We ran optB88-vdW on CuInSSe [I212121] and found that its computed VBM–CBM gap is 0.00 eV. As measured, CuInSSe (alloy, I-42d) has a band gap of 1.2 eV.

We ran HISS+SOC on SrPdZn4 [F-43m] (same cell size and shape as SrPdAu4) and found that its computed VBM–CBM gap is 0.00 eV.

When Li2ScTlS2Se2 [P1] (-0.75% [010] uniaxial strain) is calculated with DD-r2SCANH, the computed VBM–CBM gap is 2.99 eV.

We ran HSE06 hybrid DFT on beta-Al2TiO5 [Cmcm] and found that its computed VBM–CBM gap is 4.75 eV.

When K2NiF4-type Ca2SiO4 [I4/mmm] (+1% biaxial strain in the (100) plane) is calculated with HSE06 hybrid DFT, the computed VBM–CBM gap is 6.10 eV.

When RhCu2 [I4/mmm] is calculated with HSE06 hybrid DFT, the computed VBM–CBM gap is 0.00 eV.

When Sc3Cu2Zn [P4/mmm] (-1% [110] uniaxial strain) is calculated with HSE06 hybrid DFT, the computed VBM–CBM gap is 0.00 eV.

When Fr2ZnTe2 [Ibam] is calculated with HSE06 hybrid DFT, the computed VBM–CBM gap is 2.48 eV.

We ran HSE06 hybrid DFT on BaPt4Cd [F-43m] and found that its computed VBM–CBM gap is 0.00 eV.

We ran HSE06 hybrid DFT on InAlAsSb [P3m1] and found that its computed VBM–CBM gap is 0.62 eV.

When AlScIn2N4 [R-3m] is calculated with HSE06 hybrid DFT, the computed VBM–CBM gap is 2.92 eV.

We ran HISS+SOC on In3Al3As4Sb2 [Cm] and found that its computed VBM–CBM gap is 0.90 eV.

We ran optPBE-vdW on Ti2Ge5C7 [R3m] (+2.4% biaxial strain in the (0001) plane) and found that its computed VBM–CBM gap is 1.05 eV.

When InGa3As4 [P3m1] is calculated with HSE06 hybrid DFT, the computed VBM–CBM gap is 0.79 eV. In the lab, In0.25Ga0.75As (alloy, F-43m) shows a band gap of 1.18 eV (film, strained on GaAs, optical measurement).

When Zr2AlC [R-3m] is calculated with DFT-LDA, the computed VBM–CBM gap is 0.00 eV.

When In2Ga4P3Sb3 [P3m1] (same cell size and shape as In2Ga4P3As3) is calculated with SCAN+rVV10, the computed VBM–CBM gap is 0.00 eV.

When LuTaO4 [P2/c] (on the lattice of GaTaO4) is calculated with DD-RSH-CAM, the computed VBM–CBM gap is 6.97 eV.

We ran DFT-LDA on LiK2AgO2 [I4/mmm] and found that its computed VBM–CBM gap is 1.71 eV.

When Sc6As2PS3 [C2/m] is calculated with DFT-LDA, the computed VBM–CBM gap is 0.00 eV.

We ran HSEsol on Sr2GeO4 [I4/mmm] ((001) biaxial strain, ε = +0.5%) and found that its computed VBM–CBM gap is 4.39 eV.

We ran PBEsol+DMFT on Zr3Nb3SiAs2 [P-62m] and found that its computed VBM–CBM gap is 0.00 eV.

We ran r2SCAN+D3(BJ)-ATM on Sc4In3N7 [Immm] and found that its computed VBM–CBM gap is 1.84 eV.

We ran vdW-DF-cx on Ba2Mn2Ni2SbAs3 [C2] and found that its computed VBM–CBM gap is 0.00 eV.

We ran DD-r2SCANH+SOC on MgZn4SeTe4 [Imm2] and found that its computed VBM–CBM gap is 2.46 eV.

When Ba4Tl3InBi4 [Cm] is calculated with DFT-LDA, the computed VBM–CBM gap is 0.62 eV.

When LaS2 [Immm] is calculated with DFT-LDA, the computed VBM–CBM gap is 1.46 eV.

When Zr3MoRu2Si3 [Amm2] is calculated with GGA-PBEsol, the computed VBM–CBM gap is 0.00 eV.

We ran HSE06 hybrid DFT on Sc2PdLi [Immm] and found that its computed VBM–CBM gap is 0.00 eV.

We ran DSH on ordered Mg0.75Zn0.25O [P-6m2] ((0001) biaxial strain, ε = +0.75%) and found that its computed VBM–CBM gap is 5.74 eV.

When MgCd2Zn4O7 [Cm] ((001) biaxial strain, ε = -0.5%) is calculated with r2SCAN+SOC, the computed VBM–CBM gap is 1.26 eV.

We ran WC on Ag5Al [P4/mmm] (P = 3 GPa) and found that its computed VBM–CBM gap is 0.00 eV.

We ran HSE06 hybrid DFT on K2AsBr5 [C2] and found that its computed VBM–CBM gap is 2.87 eV.